Computed values

When ThOSe in P4/nmm is calculated with BEEF-vdW, the calculated minimum vertical gap between the valence and conduction bands is 0.96 eV. Experiment gives ThOSe (P4/nmm) a band gap of 1.65 eV (single crystal, single-crystal optical absorption).
We ran LC-ωPBE on K2PdSe10 in No. 55 (cell and ions relaxed in r2SCAN+rVV10) and found that its calculated minimum vertical gap between the valence and conduction bands is 6.29 eV.
When cubic Rb2SnBr6 is calculated with MS2, the calculated minimum vertical gap between the valence and conduction bands is 1.78 eV.
We ran revPBE+D3 on B1 CaS and found that its low-frequency dielectric constant is 11.0. In the lab, CaS (Fm-3m) shows a static permittivity of 9.3.